Computed values

DFT-PBEsol predicts that the (110) surface of periclase (MgO) (10.4 Å thick) has an IP of 4.67 eV. In the lab, MgO (Fm-3m) shows an ionisation energy of 6.7 eV (MIES).

DFT-PBEsol gives the (110) surface of zinc-blende GaSb (13.0 Å thick) an IP of 4.48 eV. In the lab, it shows an ionisation energy of 4.76 eV (single crystal, (110) face, photoelectric threshold).

DFT-HSE06 gives a two-dimensional crystal of Hf2TiS6 (space group C2/m) (1-layer slab) an IP of 6.72 eV.

HSE06@PBE predicts that the (100) surface of HgZn2SeTe2 (space group Imm2) (8.6 Å thick) has an IP of 5.69 eV.

DFT-PBE predicts that the (010) surface of SnSiO4 (space group Cmmm) (12.9 Å film) has an IP of 7.13 eV.

DFT-PBEsol predicts that the (11-20) surface of InAlPSb (space group P3m1) (4.2 Å thick) has an IP of 5.46 eV.

DFT-PBEsol gives the (100) surface of rutile (TiO2) (11.5 Å thick) an IP of 7.65 eV. In experiments on TiO2 (P42/mnm), the ionisation energy is 7.36 eV (single crystal, (001) face, photoelectron spectroscopy).

HSE06@PBE predicts that a two-dimensional crystal of In5GaSe6 (space group Cm) (1-layer slab) (remark: doubtful) has an IP of 6.46 eV.

DFT-HSE06 gives the (100) surface of PbSn4Se5 (space group I4/mmm) (8.6 Å film) an IP of 4.92 eV.

DFT-PBE gives the (10-10) surface of wurtzite AlAs (space group P63mc) (10.4 Å thick) an IP of 5.35 eV. In the lab, AlAs (F-43m) shows an ionisation energy of 6 eV.

HSE06@PBE predicts that the (110) surface of theta-Al2O3 (11.4 Å thick) has an IP of 7.82 eV.

DFT-r2SCAN predicts that the (10-10) surface of Al5GaN6 (space group P31m) (4.7 Å thick) has an IP of 5.54 eV.

DFT-PBEsol gives the (0001) surface of CaMg2Sb2 (space group P-3m1) (7.5 Å thick) an IP of 4.02 eV.

DFT-r2SCAN predicts that the (11-20) surface of ScInGaN3 (space group P3m1) (9.5 Å thick) has an IP of 4.58 eV.

DFT-PBEsol predicts that the (001) surface of GeSi2 (space group C2/m) (10.0 Å film, hydrogen-capped) has an IP of 4.87 eV.

DFT-r2SCAN predicts that the (001) surface of cubic RbBH4 (space group F-43m) (10.4 Å film) has an IP of 6.85 eV.

PW91 gives the (100) surface of Tl2CdGeTe4 (space group I-42m) (12.5 Å thick) an IP of 5.19 eV.

HSE06@PBE predicts that a two-dimensional crystal of WMoTe4 (space group Pmmn) (1-layer slab) has an IP of 4.86 eV.

DFT-r2SCAN predicts that a two-dimensional crystal of HfSSe has an IP of 6.02 eV.

DFT-PBE gives the (11-20) surface of InGa2AlSb4 (space group R3m) (4.4 Å thick) an IP of 4.86 eV.

HSE06@PBE gives the (110) surface of Li4NH (space group I41/a) (5.1 Å thick) an IP of 4.14 eV.

DFT-PBE gives a two-dimensional crystal of Be3ZnSi4C4S4 (remark: doubtful) an IP of 4.46 eV.

DFT-r2SCAN gives a two-dimensional crystal of WMoO6 (space group Pm) (2 layers thick) (remark: doubtful) an IP of 9.11 eV.

revPBE gives the (010) surface of BiSb3SeTe5 (space group Cm) (4.3 Å film) an IP of 4.90 eV.

DFT (LDA) predicts that the (11-20) surface of GaAlSb2 (space group R3m) (4.4 Å thick) has an IP of 5.19 eV.

vdW-DF-cx gives a two-dimensional crystal of In3Se2S (space group Cm) (1-layer slab) (remark: doubtful) an IP of 6.15 eV.

DFT-PBEsol predicts that the (110) surface of YScInN3 (space group I4mm) (4.7 Å thick) has an IP of 3.61 eV.

DFT-PBEsol predicts that a two-dimensional crystal of InAlSe2 (remark: doubtful) has an IP of 5.96 eV.

DFT-r2SCAN gives the (001) surface of scheelite-type AgReO4 (5.8 Å thick) an IP of 7.37 eV.

DFT (LDA) gives a two-dimensional crystal of PbO (space group P4/nmm) (1-layer slab) an IP of 4.90 eV.

WC gives the (11-20) surface of Zn2SSe (space group R3m) (4.0 Å film) an IP of 6.03 eV.

DFT (LDA) predicts that a two-dimensional crystal of ZrS2 (space group P63mc) (1-layer slab) has an IP of 6.56 eV. Measurements on ZrS2 (P-3m1) find an ionisation energy of 6.9 eV (single crystal, (001) face, photoemission threshold).